We ran r2SCAN+rVV10 on AlBN$_2$ (space group Pm, no. 6) (at 2.5 GPa) and found that its volume per atom is 9 A^3/atom.
When InGaSSe$_2$ (space group Cc, no. 9) is calculated with PBEsol, the volume per atom is 25 A^3/atom.
We ran r2SCAN+D4 on AlBiO$_3$ (space group C2/m, no. 12) (+2% biaxial strain in the (001) plane) and found that its volume per atom is 12 A^3/atom.
When CsK$_2$LiCl$_4$ (space group Cmmm, no. 65) is calculated with r2SCAN+D3(BJ), the volume per atom is 29 A^3/atom.
We ran PET-OMAD-S (machine-learned potential) on SbAsN$_6$ (space group R3, no. 146) and found that its volume per atom is 12 A^3/atom.
We ran r2SCAN on AlGa$_3$P$_2$Sb$_2$ (space group C2, no. 5) and found that its volume per atom is 24 A^3/atom.
We ran PBEsol on Mg$_5$ZnO$_6$ (space group P4/mmm, no. 123) and found that its volume per atom is 9 A^3/atom.
We ran HISS on MnPb (space group P2$_1$3, no. 198) and found that its volume per atom is 24 A^3/atom.
When CsRbLi2Te2 (space group P4mm) is calculated with optPBE-vdW, the volume per atom is 34 A^3/atom.
When BaSrO4 (space group Cmmm) (+1% biaxial strain in the (100) plane) is calculated with LDA, the volume per atom is 15 A^3/atom.
We ran MS0 on PbCaF$_4$ (space group I4$_1$/amd, no. 141) and found that its volume per atom is 15 A^3/atom.
When Au$_3$Ag$_2$ (space group C2/m, no. 12) (at 4 GPa) is calculated with MACE-MPA-0 (machine-learned potential), the volume per atom is 17 A^3/atom.
When Na$_2$Mg$_2$PSb (space group P4mm, no. 99) is calculated with AM05, the volume per atom is 24 A^3/atom.
We ran OFR2 on PbCdSe2 (space group Pmc21) and found that its volume per atom is 32 A^3/atom.
We ran PBEsol on TiSiC$_2$ (space group R3m, no. 160) (at 12 GPa) and found that its volume per atom is 11 A^3/atom.
We ran EAM (force field) on W$_5$Fe (space group P4/mmm, no. 123) and found that its volume per atom is 15 A^3/atom.
We ran PBEsol on CoGe2 (space group Cmce) (-1.5% biaxial strain in the (100) plane) and found that its volume per atom is 14 A^3/atom.
We ran SCAN on Ca$_3$ZnO (space group Pm$\bar{3}$m, no. 221) and found that its volume per atom is 22 A^3/atom.
When SrScPt$_2$Ga$_2$ (space group P$\bar{3}$m1, no. 164) is calculated with PET-MAD-S 1.6 (machine-learned potential), the volume per atom is 21 A^3/atom.
When Sn$_3$Si$_2$ (space group I4$_1$/amd, no. 141) is calculated with MACE-MPA-0 (machine-learned potential), the volume per atom is 29 A^3/atom.
We ran WC on LaSe$_2$ (space group C2/m, no. 12) and found that its volume per atom is 29 A^3/atom.
When Zr$_3$Se$_2$S (space group R32, no. 155) is calculated with PET-OMAD-S (machine-learned potential), the volume per atom is 19 A^3/atom.
When AlPSiS (space group P3m1, no. 156) is calculated with r2SCAN+D3(BJ), the volume per atom is 21 A^3/atom.
We ran r2SCAN+rVV10 on CuZr$_3$N (space group Pmmm, no. 47) and found that its volume per atom is 17 A^3/atom.
We ran WC on Ni$_3$Sn (space group I4/mmm, no. 139) and found that its volume per atom is 13 A^3/atom. Experimentally, Ni3Sn (Fm-3m) has a volume of 13.37 Å³/atom (diffraction).
We ran PBEsol on BaPtSn$_3$ (space group I4mm, no. 107) and found that its volume per atom is 26 A^3/atom.
When WHfVO$_6$ (space group P2, no. 3) is calculated with PBEsol, the volume per atom is 22 A^3/atom.
When Cs$_2$AgAuTiS$_4$ (space group C222, no. 21) (at 1 GPa) is calculated with MS-PBEl, the volume per atom is 28 A^3/atom.
When MgRh$_6$Si$_4$ (space group P$\bar{6}$m2, no. 187) is calculated with SOGGA, the volume per atom is 14 A^3/atom.
When Mg2HgZn2S5 (space group R3m) is calculated with AM05, the volume per atom is 22 A^3/atom.
When Li$_3$MoO$_3$F$_3$ (space group R3, no. 146) is calculated with PET-MAD-S 1.6+D3(BJ) (machine-learned potential), the volume per atom is 10 A^3/atom.
When δ′-Ti2N (space group I41/amd) (-3% biaxial strain in the (100) plane) is calculated with r2SCAN, the volume per atom is 12 A^3/atom. When unstrained Ti2N (I41/amd) is measured, the volume is 12.58 Å³/atom (diffraction).